DFT results

Calculations on CoIn6 (space group P4/mmm) (+2% uniaxial strain along [100]) with LDA yield a density of states within about 0.2 eV of the Fermi energy of 0.627 states/eV per atom.
Calculations on Cu2Si2U (space group P4/nmm) with r²SCAN yield a density of states within about 0.2 eV of the Fermi energy of 0.669 states/eV per atom, a DOS spin polarization near EF of 53.64 % and a maximum spin magnetic moment on a single atom of 2.421 μ_B. Experiment gives Cu2Si2U (I4/mmm) an ordered moment of 2 μB (for U, neutron powder diffraction).
With vdW-DF2, we obtain for HfNbSe3Te (space group P3m1) a density of states within about 0.2 eV of the Fermi energy of 0.553 states/eV per atom.
Calculations on Au3Ga6Pd (space group P3m1) with r²SCAN yield a density of states within about 0.2 eV of the Fermi energy of 0.301 states/eV per atom.
With r²SCAN, we obtain for Nb5Pb (space group Cmmm) a density of states within about 0.2 eV of the Fermi energy of 0.789 states/eV per atom, a polycrystalline shear modulus in the Voigt-Reuss-Hill approximation of 54.54 GPa, an E_VRH of 147.3 GPa, a Poisson's ratio from the Hill-averaged bulk and shear moduli of 0.350, a longitudinal wave velocity of the polycrystalline aggregate of 4.905 km/s and a polycrystalline shear wave velocity of 2.353 km/s.
With optB88-vdW, we obtain for AlRhU (space group P-62m) a density of states within about 0.2 eV of the Fermi energy of 1.589 states/eV per atom, a DOS spin polarization near EF of 48.34 % and a maximum spin magnetic moment on a single atom of 1.771 μ_B. As measured, it has an ordered moment of 0.94 μB (ZrNiAl type, for U, polarized neutron diffraction).
With r²SCAN, we obtain for Al3CuNiPtZr3 (space group P-6) a density of states within about 0.2 eV of the Fermi energy of 0.479 states/eV per atom, a polycrystalline shear modulus in the Voigt-Reuss-Hill approximation of 69.76 GPa, an E_VRH of 180.8 GPa, a C11 of 232.2 GPa, a C12 of 85.84 GPa and a C13 of 126.3 GPa.
With MS2, we obtain for BaLaO6Ru2 (space group P4/mmm) a density of states within about 0.2 eV of the Fermi energy of 0.387 states/eV per atom, a DOS spin polarization near EF of -90.44 % and a maximum spin magnetic moment on a single atom of 1.083 μ_B.
With r2SCAN+D3(BJ), we obtain for ClOTi (space group Pmmn) (-0.75% uniaxial deformation along [010]) (remark: doubtful: the average over energy may be far from the value at the Fermi level itself, and can even change the other way) a density of states within about 0.2 eV of the Fermi energy of 0.509 states/eV per atom.
Calculations on NbW8 (space group I4/mmm) (ε_biax = +3% in the (001) plane) with vdW-DF-cx yield a density of states within about 0.2 eV of the Fermi energy of 0.438 states/eV per atom.
Calculations on VSn2SSe5 (space group P3m1) with rev-vdW-DF2 yield a density of states within about 0.2 eV of the Fermi energy of 0.367 states/eV per atom, a DOS spin polarization near EF of 68.55 % and a maximum spin magnetic moment on a single atom of 1.351 μ_B.
Calculations on Ag2Cu2EuGe4La (space group C222) (lattice fixed to that of SrEuAg2Cu2Ge4) with r²SCAN yield a density of states within about 0.2 eV of the Fermi energy of 0.593 states/eV per atom, a DOS spin polarization near EF of 53.46 % and a maximum spin magnetic moment on a single atom of 6.829 μ_B.
Calculations on Al3Ni3RuTi (space group Amm2) (uniaxially strained by +1.6% along [100], zero transverse strain) with HSE06 yield a density of states within about 0.2 eV of the Fermi energy of 0.360 states/eV per atom.
With GGA-PBEsol, we obtain for AlFe3N4 (space group R3m) (ε_biax = +2.4% in the (0001) plane) a density of states within about 0.2 eV of the Fermi energy of 0.657 states/eV per atom, a maximum spin magnetic moment on a single atom of 0.000 μ_B, a mean in-plane stress (negative in compression) of 10.47 GPa and a DOS spin polarization near EF of -1.98 %.
Calculations on cubic NbO3Sr (P = 10 GPa) with r²SCAN yield a density of states within about 0.2 eV of the Fermi energy of 0.224 states/eV per atom.
Calculations on Al2Co2Ni (space group R3m) with HSE06 yield a density of states within about 0.2 eV of the Fermi energy of 0.345 states/eV per atom, a DOS spin polarization near EF of -39.81 % and a maximum spin magnetic moment on a single atom of 1.926 μ_B.
Calculations on Nb4GaC2Sb (space group P-6m2) (at 3 GPa) with WC yield a density of states within about 0.2 eV of the Fermi energy of 0.378 states/eV per atom.
Calculations on HfPdSb (space group P-62m) (ε_biax = -0.5% in the (0001) plane) with HSE06 yield a density of states within about 0.2 eV of the Fermi energy of 0.645 states/eV per atom.
With HSE06, we obtain for Li7Ag2 (space group P-31m) a density of states within about 0.2 eV of the Fermi energy of 0.315 states/eV per atom, a polycrystalline shear modulus in the Voigt-Reuss-Hill approximation of 8.61 GPa, an E_VRH of 22.94 GPa, a C11 of 40.26 GPa, a C12 of 19.76 GPa and a C13 of 10.42 GPa.
With LDA, we obtain for AsLu4Te3 (space group Cmmm) (P = 1 GPa) a density of states within about 0.2 eV of the Fermi energy of 0.403 states/eV per atom.
Calculations on NbAlMo6 (space group P4/mmm) with rVV10 yield a density of states within about 0.2 eV of the Fermi energy of 0.867 states/eV per atom.
Calculations on Al4Cu2Fe (space group I4/mmm) with GGA-PBEsol yield a density of states within about 0.2 eV of the Fermi energy of 0.472 states/eV per atom and an energy relative to the R3m phase of -5.03 meV atom⁻¹.
With HSE06, we obtain for CZr2 (space group P-3m1) a density of states within about 0.2 eV of the Fermi energy of 0.414 states/eV per atom and an average band velocity magnitude at EF of 4.391 10⁵ m/s.
Calculations on 1T-PtSe2 (+1.8% shear deformation between [1-100] and [11-20]) with rev-vdW-DF2 yield a density of states within about 0.2 eV of the Fermi energy of 0.280 states/eV per atom, an average band velocity magnitude at EF of 4.265 10⁵ m/s, a strain energy of 1.202 meV atom⁻¹ and a shear stress τ of 1.051 GPa.
With EV93, we obtain for HfN5Zr4 (space group I4/mmm) (ε_biax = -1.2% in the (001) plane) a density of states within about 0.2 eV of the Fermi energy of 0.319 states/eV per atom.
Calculations on N2Zn3 (space group Fmmm) with r²SCAN yield a density of states within about 0.2 eV of the Fermi energy of 0.061 states/eV per atom.
Calculations on Ta3W3Ru2 (space group Immm) with MGGAC yield a density of states within about 0.2 eV of the Fermi energy of 0.965 states/eV per atom.
With TPSS, we obtain for Ag3Pt (space group Pm-3m) (remark: doubtful: the k-mesh, or the interpolation on it, may be too coarse) a density of states within about 0.2 eV of the Fermi energy of 0.287 states/eV per atom and an average band velocity magnitude at EF of 8.453 10⁵ m/s.
Calculations on CMn2Sn2Zr2 (space group I4/mmm) with LDA yield a density of states within about 0.2 eV of the Fermi energy of 0.768 states/eV per atom, a DOS spin polarization near EF of -12.76 % and a maximum spin magnetic moment on a single atom of 0.920 μ_B.
With LDA, we obtain for PbSnV6 (space group Pm-3) a density of states within about 0.2 eV of the Fermi energy of 1.599 states/eV per atom.
Calculations on MoNbTe6W (space group Cm) with optB88-vdW yield a density of states within about 0.2 eV of the Fermi energy of 0.472 states/eV per atom.
With GGA-PBEsol, we obtain for CoIr2Mo (space group Ama2) (+1% uniaxial deformation along [100]) a density of states within about 0.2 eV of the Fermi energy of 0.781 states/eV per atom, a DOS spin polarization near EF of 1.09 %, a maximum spin magnetic moment on a single atom of 0.138 μ_B, a strain energy of 2.167 meV atom⁻¹ and a σ_uniaxial (tensile > 0) of 5.110 GPa.